Rb2TeO2F4 [I4/m] (-1.6% uniaxial strain along [001]) was studied in DFT-r2SCAN, where its theoretical band gap equals 4.08 eV.

Ca3In2Al [Cmmm] was studied in BEEF-vdW, where its formation enthalpy equals -0.35 eV per atom.

BaTaN2 [R-3m] was studied in HISS, where its DOS near EF (about ±0.2 eV) equals 0.283 states/eV per atom and its Fermi velocity averaged over the Fermi surface equals 7.162 10⁵ m/s.

Within DFT-r2SCAN, ilmenite-type LiNbO3 [R-3] (-2% biaxial strain in the (11-20) plane) is found to have a volume of 10.8 A^3/atom. Experiment gives unstrained LiNbO3 (R-3) a volume of 11.26 Å³/atom (diffraction).

K3Sc3SeS2Te3 [Cm] was studied in DFT-r2SCAN, where its D_calc equals 3.839 g/cm³, its average nearest-neighbour interatomic distance equals 2.870 Å, its length of lattice vector a equals 7.064 Å, its unit cell dimension b equals 12.23 Å, its lattice constant c equals 8.136 Å and its ∠(a, c) of the conventional cell equals 106.8 °.

Within DFT-r2SCAN, BaCaCdO3 [Cmcm] is found to have an orientationally averaged effective hole mass (harmonic average) of 1.911 m₀.

AlBP2 [P-4m2] (+0.5% biaxial strain in the (001) plane) was studied in B3LYP, where its theoretical min. direct gap equals 2.244 eV.

Within DFT-PBEsol, NbAu3 [P4/nmm] is found to have a volume of 17.3 A^3/atom.